formula & symmetry & case & method & remark & result & lab value \\
\hline
cubic cesium lead tribromide & No. 221 & - & DFT (PBE) & - & volume 43.4 Å³ per atom & volume = 40.45 Å³/atom (diffraction) \\
wurtzite indium(III) arsenide & No. 186 & (0001) biaxial strain, ε_∥ = -4.5%, ε_⊥ = 0 & revPBE & - & energy relative to the unstrained cell 50.64 meV/atom; mean in-plane stress, positive in tension -6.347 GPa & - \\
FeMnPt6 & No. 123 & - & DFT (PBEsol) & - & magnetic moment 1.11 μB per atom & - \\
LuAP (LuAlO3) & No. 161 & ε_biax = +0.8% in the (0001) plane & rSCAN & - & electron effective mass 0.40 electron masses & - \\
F2HfS & No. 123 & - & AM05 & - & shear modulus (Hill average) 49.37 GPa; Young's modulus (Hill average) 127.9 GPa; elastic constant C11 259.0 GPa; elastic constant C12 11.35 GPa; elastic constant C13 13.67 GPa & - \\
ScVZn2 & P4/mmm & +2.4% shear strain between [100] and [001] & DFT-LDA & - & density of states within about 0.2 eV of the Fermi level 1.013 states/eV per atom; mean Fermi velocity 1.917 10⁵ m/s; spin polarisation near the Fermi level -1.52 %; largest spin moment on one atom 1.136 μB & - \\
O8WZn6 & No. 225 & - & DFT (r2SCAN) & - & formation energy -1.45 eV per atom & - \\
TaWC2 & P4/mmm & +1.5% biaxial strain in the (001) plane, other dimensions held & DFT (PBEsol) & - & lowest optical phonon at the zone centre (negative if imaginary) 109.3 cm⁻¹ & - \\
Mg4ReN4 & P-43m & +3% biaxial strain in the (001) plane & MACE-MPA-0 (machine-learned potential) & - & volume 13.4 Å³ per atom & - \\
Ti2Nb2VN5 & R3m & - & MACE-MPA-0 (machine-learned potential) & - & shear modulus (Hill average) 127.2 GPa; Young's modulus (Hill average) 330.1 GPa; elastic constant C11 439.4 GPa; elastic constant C12 167.2 GPa; elastic constant C13 218.6 GPa; elastic constant C33 354.6 GPa & - \\
AlFe2V & No. 139 & constrained to the MnFe2Al lattice & PET-OMat-S (machine-learned potential) & - & elastic constant C44 136.1 GPa; Poisson's ratio (Hill average) 0.244; longitudinal speed of sound in a polycrystal 7.710 km/s; transverse speed of sound in a polycrystal 4.486 km/s; elastic Debye temperature 657.1 K & - \\
CdHgSeTe & No. 123 & - & PET-OMat-S (machine-learned potential) & without LO-TO splitting & highest zone-center phonon 124 cm⁻¹ & - \\
alpha-quartz silicon dioxide & - & - & RPBE & - & computed smallest direct gap 7.183 eV & SiO2 (P42/mnm): optical gap = 8.75 eV (single crystal, 290 K, optical absorption threshold) \\
marcasite-type OsP2 & Pnnm & - & DFT (PBEsol) & without LO-TO splitting & highest zone-center phonon 537 cm⁻¹ & - \\
4H-germanium & - & ε_biax = -2% in the (0001) plane & PET-OMAD-S (machine-learned potential) & - & volume 22.1 Å³ per atom & unstrained Ge (Fd-3m): volume = 22.64 Å³/atom (298 K, diffraction) \\
Co6Ge3MgSi3 & No. 187 & ε_biax = -2.4% in the (0001) plane & DFT (PBE) & - & lattice constant a 4.875 Å; lattice constant c 7.616 Å; density 7.206 g/cm³; mean distance to the nearest neighbour 2.381 Å; shortest distance from Ge to its first shell of neighbours 2.407 Å; longest distance from Ge to its first shell of neighbours 2.570 Å & - \\